| Compound | Space group | Case | Theory | Result | observed |
|---|---|---|---|---|---|
| CrNi3B5 | Cmcm | - | r²SCAN | theoretical band gap 0.00 eV | - |
| NbV2B6 | P6/mmm | - | PBE | cell volume per atom 8.3 A^3/atom | - |
| Ca9Si3Sb2 | Pnma | - | r²SCAN | cell volume per atom 30.6 A^3/atom | - |
| diiron arsenide | P-62m | - | PBE | net magnetization 1.04 μB per atom | - |
| Cu2B3PS4 | P1 | - | PBE | density 3.83 g/cm3; energy above the lowest-energy combination of other phases 94 meV/atom; energy of cohesion 4.42 eV per atom | - |
| KTiCrH7 | Cmme | - | PBE | density 2.59 g/cm3; energy above the lowest-energy combination of other phases 46 meV/atom; energy of cohesion 2.76 eV per atom | - |
| KSc2InTe4 | P2/m | - | r²SCAN+rVV10 | density 5.02 g/cm3; energy above the lowest-energy combination of other phases 9 meV/atom; energy of cohesion 3.97 eV per atom | - |
| CoNi5Ir | P1 | - | r²SCAN | net magnetization 0.92 μB per atom | - |
| xenotime ytterbium phosphate | - | - | r²SCAN | formation energy from the elements -3.08 eV per atom | formation enthalpy = -1937 kJ/mol (powder, 298 K, oxide-melt drop solution calorimetry) |
| MnCoPtSi | F-43m | - | r²SCAN | net magnetization 1.50 μB per atom | - |
| ZnMnSe2 | P-4m2 | - | r²SCAN | net magnetization 0.00 μB per atom | - |
| Fe2OF4·4H2O | C2/m | - | r²SCAN+U+rVV10 | energy above the lowest-energy combination of other phases 26 meV/atom | - |
| FeCoNi2 | I-4 | - | r²SCAN | maximum on-site magnetic moment 3.01 μB; magnetization 1.63 T; unsigned degree of spin polarisation at EF 62 %; energy change from FM to the most stable non-FM ordering 110 meV per magnetic atom | - |
| AlH8PO8 | I-4c2 | - | HSE06 | theoretical smallest valence-to-conduction band separation at the same k-point 7.22 eV | - |
| LiAcTeF2 | R3m | - | HSE06 | theoretical smallest valence-to-conduction band separation at the same k-point 4.19 eV; density 6.57 g/cm3; energy above the lowest-energy combination of other phases 27 meV/atom | - |
| K4Cu2Sb3Te8 | C2/m | non-spin-polarized | r²SCAN | formation energy from the elements -0.56 eV per atom | - |